Within PBEsol, α-Sn in Fd-3m is found to have a density of states within about 0.4 eV of the Fermi energy of 0.088 states/eV per atom and a highest zone-center phonon frequency of the computed cell of 182.6 1/cm.
hexagonal Zr2Sc2InGa in P-6m2 was studied in MACE-MPA-0 (machine-learned potential), where its elastic stiffness constant C44 equals 54.65 GPa, its highest zone-center phonon frequency of the computed cell equals 236.0 1/cm and its enthalpy of mixing ΔH_mix from the P-6m2 end members Sc4InGa and Zr4InGa equals 53.13 meV per atom.
Within PBE, the (1 1 0) surface of half-Heusler YAuPb (14.3 Å thick) is found to have a γ_surf of 1.0 J m⁻².
Experimentally, undoped SiO2 (P42/mnm) has an optical gap of 8.75 eV (single crystal, 290 K, optical absorption threshold). A neutral Si vacancy in stishovite (SiO2) in P42/mnm (24-atom cell) was studied in r2SCAN (remark: doubtful: the moment doesn't fit the electron count, so bands are partly filled on this k-mesh), where its calculated maximum bandgap in the neighbourhood of the Fermi energy equals 6.312 eV and its calculated energy separation between the highest filled and lowest empty states equals 0.000 eV.
A (11-20)-oriented film of LaGa2 (approximately 8 Å thick, with Ge on the outermost Ga sites) was studied in PBEsol, where its electron work function equals 3.9 eV.
Within MACE-MPA-0 (machine-learned potential), orthorhombic Mg2CdZnO4 in Amm2 is found to have a polycrystalline shear modulus in the Voigt-Reuss-Hill approximation of 27.51 GPa, a VRH Young's modulus of 75.20 GPa, a polycrystalline Poisson's ratio ν (Hill average) of 0.366, a polycrystalline P-wave velocity of 5.508 km s⁻¹, a shear sound speed (polycrystalline) of 2.529 km s⁻¹ and a Debye characteristic temperature from elastic data of 351.9 K.
orthorhombic SiGe3O8 in Immm was studied in LDA, where its average volume per atom equals 9 Å3/atom.
An O atom occupying a Cl lattice site in monoclinic manganese chloride (MnCl2) in C2/m (site fraction 1/24) was studied in rVV10, where its a equals 6.324 Å, its b lattice parameter equals 3.645 Å, its unit-cell edge length c equals 6.171 Å, its average distance from the dopant site to its 3 nearest neighbors equals 1.971 Å and its change in average atomic volume equals -1.834 %.
Within PET-OMat-S (machine-learned potential), triclinic PtAuSn3Ge5 in P1 is found to have an average volume per atom of 21 Å3/atom.
Within r2SCAN, the (10-11) surface of trigonal BaCd2P2 in P-3m1 (3.4 Å thick) is found to have a mean NN distance of 2.699 Å, a height difference between the highest and lowest nuclei in the film of 1.311 Å and a separation of the closest pair of atoms of 2.566 Å.
Within LDA, a 2D sheet of rhombohedral TiSnTaS6 in R3 (1-layer) is found to have a calculated E_gap of 0.0 eV.
MnBiFeRuO6 in R3 was studied in PBE (remark: not the ground state), where its largest single-site spin moment (m_max) equals 3.365 Bohr magnetons.